Computed values

compound  symmetry  experiment  theory  remark  result
brucite Mg(OH)₂  P3̄m1  -  r2SCAN+rVV10  -  calculated least direct gap 5.25 eV
pyrite-type MgO₂  -  MgO2 (Pa-3): optical gap = 4.41 eV (nanostructure, UV-Vis absorption)  HSE06  -  calculated least direct gap 6.48 eV
LiYTiO₄ (lithium yttrium titanium oxide)  Pnma  -  r2SCAN  -  calculated least direct gap 5.03 eV
BiCdO2Br  Cmcm  -  HSE06  -  calculated least direct gap 3.13 eV
Na₂HgCl₄ (sodium mercury chloride)  Pbam  -  HSE06  -  calculated least direct gap 3.66 eV
AsClF₄  Imm2  -  HSE06  -  calculated least direct gap 5.71 eV
CdSb₂O₆  P3̄1c  -  HSE06  -  calculated least direct gap 1.81 eV
Ca₃GeO₅  P4/nmm  -  HSE06  -  calculated least direct gap 4.77 eV
NaBa3TaO6  R-3c  -  HSE06  -  calculated least direct gap 4.93 eV
ScOBr  P4/nmm  -  HSE06+D3  -  calculated least direct gap 3.60 eV; density 3.43 g/cm³; energy above competing phases 204 meV/atom
RbLiZnO₂ (rubidium lithium zinc oxide)  C2/m  -  HSE06  -  calculated least direct gap 3.87 eV
ordered Ge₀.₇₅Si₀.₂₅O₂  P2₁/c  -  HSE06  -  calculated least direct gap 4.34 eV
SbO(PO₄)  C2/c  -  HSE06  -  calculated least direct gap 4.94 eV
Sc₂Mo₃O₁₂ (scandium molybdenum oxide)  Pbcn  -  HSE06  -  calculated least direct gap 5.24 eV
rhombohedral BaTiO3  R3m  BaTiO3 (P4mm): smallest direct gap = 3.05 eV (298 K, optical absorption)  HSE06  -  calculated least direct gap 4.35 eV
Mg₂IrH₇ (magnesium iridium hydride)  R3̄m  -  HSE06  -  calculated least direct gap 5.32 eV
CaAl₂GeO₆  C2  -  r2SCAN  -  calculated least direct gap 4.46 eV
NaLi₂TaSe₄ (sodium lithium tantalum selenide)  P4̄2m  -  HSE06  -  calculated least direct gap 3.59 eV
Cs₃CdCl₅ (cesium cadmium chloride)  I4/mcm  -  r2SCAN+rVV10  -  calculated least direct gap 4.13 eV
ThTiF₈ (thorium titanium fluoride)  Amm2  -  HSE06  -  calculated least direct gap 5.44 eV
Nd4N2Se3  C2/m  -  HSE06  4f levels left out  calculated least direct gap 2.06 eV
Na₅IO₆  C2/m  -  HSE06  -  calculated least direct gap 4.23 eV
PbBeF₆ (lead beryllium fluoride)  P2₁/c  -  HSE06  -  calculated least direct gap 5.14 eV
RaHfS₃ (radium hafnium sulfide)  Pm3̄m  -  HSE06  -  calculated least direct gap 1.87 eV
CdAlCl4  P-1  -  HSE06+D3  -  calculated least direct gap 4.11 eV; density 2.91 g/cm³; energy above competing phases 27 meV/atom
RaSrSbH  P4/nmm  -  HSE06  -  calculated least direct gap 1.20 eV
Sn(SO₃)(SO₄)  P3  -  r2SCAN  -  calculated least direct gap 3.94 eV
CsCuAu₂S₂ (cesium copper gold sulfide)  C2/m  -  HSE06  -  calculated least direct gap 0.79 eV
Rb₂C₂O₄  Pbam  -  HSE06  -  calculated least direct gap 4.69 eV
TlMgP3O9  P-6c2  -  r2SCAN  -  calculated least direct gap 4.83 eV
Na₂SnO₃ (sodium tin oxide)  C2/m  Na2SnO3 (C2/c): band gap = 4.2 eV (powder, diffuse reflectance at room temperature)  r2SCAN+rVV10  -  calculated least direct gap 3.56 eV
KBi2CuS4  P2/m  -  r2SCAN  -  calculated least direct gap 0.71 eV